Computed values

| Formula | Space group | Theory | Remark | Cell volume per atom [Å³/atom] | lab value |
|---|---|---|---|---|---|
| CoZr4 | Ibam | EAM (force field) | - | 20.3 | - |
| PtFeO3 | Cmmm | DFT (r2SCAN) | - | 10.9 | - |
| At2BrCl5 | Cm | SCAN+rVV10 | - | 31.3 | - |
| Al10Cu2PtAg3 | Amm2 | DFT (r2SCAN) | - | 15.3 | - |
| Ag2MgSiTe4 | I-42m | PET-OMAD-S (machine-learned potential) | - | 30.6 | - |
| ordered Hf0.5Ti0.5N | R-3m | DFT (PBEsol) | - | 10.4 | - |
| Sr2ZnPBi | Cmc21 | r2SCAN+rVV10 | - | 28.7 | - |
| NaAuPbSe2 | P2/c | DFT (PBEsol) | - | 26.7 | - |
| ordered Rb0.5K0.5HI2 | I422 | vdW-DF-cx | - | 35.4 | - |
| InSc2YN4 | P2/m | hybrid DFT (HSE06) | - | 12.4 | - |
| Cs2K2Na4TeSe3 | Pm | DFT (r2SCAN) | - | 33.2 | - |
| Y2N | I41/amd | SevenNet-0 (machine-learned potential) | - | 20.8 | - |
| ordered GaAs0.5Sb0.5 | Pmn21 | PET-MAD-S 1.6+D3(BJ) (machine-learned potential) | - | 25.3 | - |
| SnGaBa2As | P21/m | SevenNet-0 (machine-learned potential) | - | 37.0 | - |
| Mo4CP | I422 | DFT (PBEsol) | - | 12.7 | - |
| TaRuO4 | I41md | DFT (PBEsol) | doubtful | 11.0 | - |
| PdCeSb | P63/mmc | PET-OMat-S (machine-learned potential) | - | 24.7 | - |
| Ta4TiC4 | I4/m | DFT (PBEsol) | - | 11.9 | - |
| Sn6V6Hf | P6/mmm | DFT (r2SCAN) | - | 17.9 | - |
| TiHf2Ge2 | C2/m | DFT (PBEsol) | - | 17.8 | - |
| SrCoO6At | P312 | hybrid DFT (HSE06) | - | 13.8 | - |
| TaRuNiPt | Pmmm | DFT (r2SCAN) | - | 14.1 | - |
| NiAgAl2 | P4/mmm | DFT (r2SCAN) | - | 13.9 | - |
| Cu5NiCo | C2/c | DFT (r2SCAN) | doubtful | 11.3 | - |
| Sn2GeC | C2/m | DFT (r2SCAN) | - | 21.9 | - |
| Cd2MgSe3 | P-3m1 | MS0 | - | 22.3 | - |
| CuNiYMg | F-43m | r2SCAN+rVV10 | - | 17.2 | - |
| VNi2Ga | Fm-3m | DFT (PBEsol) | - | 11.7 | volume 12.23 Å³/atom (diffraction) |
| In2Au4MgCa | R-3m | DFT (PBEsol) | - | 19.6 | - |
| LiH3SO | C2/m | rev-vdW-DF2 | - | 11.5 | - |
| In2BaO4 | Fd-3m | MS-B86bl | - | 16.5 | In2BaO4 (P21/c): volume 14.68 Å³/atom (diffraction) |
| zinc-blende Si0.5Ge0.5 | - | DFT (r2SCAN) | - | 21.3 | - |